DFT results

crystal & space group & method & volume [Å³/atom] & lab value \\
\hline
CuPtCa$_2$ & P2$_1$/m & r2SCAN meta-GGA & 23.1 & - \\
Al$_2$ZnHf & P4/mmm & r2SCAN meta-GGA & 16.3 & - \\
Ti$_2$Sc$_2$O$_7$ & C2/m & r²SCAN+U & 13.1 & - \\
HfY$_3$N$_4$ & Cmmm & r2SCAN meta-GGA & 13.7 & - \\
CuNi$_2$Ti & Pmmn & r2SCAN meta-GGA & 11.8 & - \\
InSb$_3$Se$_6$ & P2$_1$/m & r2SCAN meta-GGA & 28.9 & - \\
NbCu$_3$Te$_2$Se$_2$ & Cmm2 & r²SCAN+rVV10 & 23.9 & - \\
stannite copper cadmium tin selenide & - & r²SCAN+rVV10 & 24.2 & volume 24.26 Å³/atom (diffraction) \\